First-principles data

1. Al3AsNP in Imm2: PET-MAD-S 1.6 (machine-learned potential) shear modulus (Hill average) 60.04 GPa, Young's modulus (Hill average) 150.4 GPa, Poisson's ratio (Hill average) 0.252, Vickers hardness (empirical estimate) 9.066 GPa, longitudinal speed of sound in a polycrystal 7.482 km/s, transverse speed of sound in a polycrystal 4.306 km/s
2. N2SiZn in R3m: PET-MAD-S 1.6 (machine-learned potential) shear modulus (Hill average) 98.29 GPa, Young's modulus (Hill average) 250.7 GPa, elastic constant C11 347.9 GPa, elastic constant C12 112.5 GPa, elastic constant C13 95.45 GPa, elastic constant C33 369.6 GPa
3. Ga4SbAs3 in P-43m: MACE-MPA-0 (machine-learned potential) shear modulus (Hill average) 27.66 GPa, Young's modulus (Hill average) 70.84 GPa, elastic constant C11 73.80 GPa, elastic constant C12 43.71 GPa, elastic constant C44 41.56 GPa, Poisson's ratio (Hill average) 0.280
4. diamond cubic Si in Fd-3m: PBEsol shear modulus (Hill average) 61.83 GPa, Young's modulus (Hill average) 152.1 GPa, elastic constant C11 156.8 GPa, elastic constant C12 62.36 GPa, elastic constant C44 74.09 GPa; vs observed: shear modulus = 66.5 GPa, Young's modulus = 165 GPa (bulk), C11 = 167.4 GPa (diamond structure, elastic wave velocity), C12 = 64 GPa (cubic, single crystal, 298 K), C44 = 79.6 GPa (cubic, single crystal, 298 K)
5. rutile F2Mn in P4_2/mnm: PBE shear modulus (Hill average) 27.05 GPa, Young's modulus (Hill average) 73.30 GPa, largest spin moment on one atom 4.167 μB, Poisson's ratio (Hill average) 0.355, longitudinal speed of sound in a polycrystal 5.614 km/s; vs observed: shear modulus = 29.99 GPa (rutile, 293 K, Hill average of single-crystal constants, pulse ultrasonic), ordered moment = 5 μB (rutile, for Mn), Poisson's ratio = 0.346 (rutile, 298 K, Hill average from single-crystal elastic constants, ultrasonic pulse), longitudinal speed of sound = 5.738 km/s (rutile, 298 K, isotropic Hill average from single-crystal elastic constants, resonance)
6. As2In4PSb in P3m1: PBEsol shear modulus (Hill average) 23.81 GPa, Young's modulus (Hill average) 62.17 GPa, elastic constant C11 86.35 GPa, elastic constant C12 41.00 GPa, elastic constant C13 30.14 GPa, elastic constant C33 105.0 GPa
7. Fe2MnPd8Pt in Pmm2: PET-OMat-S (machine-learned potential) shear modulus (Hill average) 63.73 GPa, Young's modulus (Hill average) 167.7 GPa
8. Ga2GeMgN4 in Pmm2: PET-MAD-S 1.6 (machine-learned potential) shear modulus (Hill average) 98.15 GPa, Young's modulus (Hill average) 245.1 GPa
9. AlCNi3 in Pm-3m, on the lattice of MgCNi3: MACE-MPA-0 (machine-learned potential) shear modulus (Hill average) 61.65 GPa, Young's modulus (Hill average) 164.3 GPa, elastic constant C11 292.2 GPa, elastic constant C12 98.80 GPa, elastic constant C44 45.24 GPa
10. Ba2SrHf3O9 in P4/mmm: SevenNet-l3i5 (machine-learned potential) shear modulus (Hill average) 96.99 GPa, Young's modulus (Hill average) 242.0 GPa, Poisson's ratio (Hill average) 0.247, longitudinal speed of sound in a polycrystal 6.055 km/s, transverse speed of sound in a polycrystal 3.508 km/s, elastic Debye temperature 473.9 K
11. SrAlS2F in P4/mmm: PBEsol shear modulus (Hill average) 58.01 GPa, Young's modulus (Hill average) 142.5 GPa, elastic constant C11 158.1 GPa, elastic constant C12 64.74 GPa, elastic constant C13 42.87 GPa
12. SnGe3Si2N8 in Pm: PET-OMat-S (machine-learned potential) shear modulus (Hill average) 72.74 GPa, Young's modulus (Hill average) 185.9 GPa, Poisson's ratio (Hill average) 0.278, Vickers hardness (empirical estimate) 10.98 GPa, longitudinal speed of sound in a polycrystal 7.042 km/s, transverse speed of sound in a polycrystal 3.906 km/s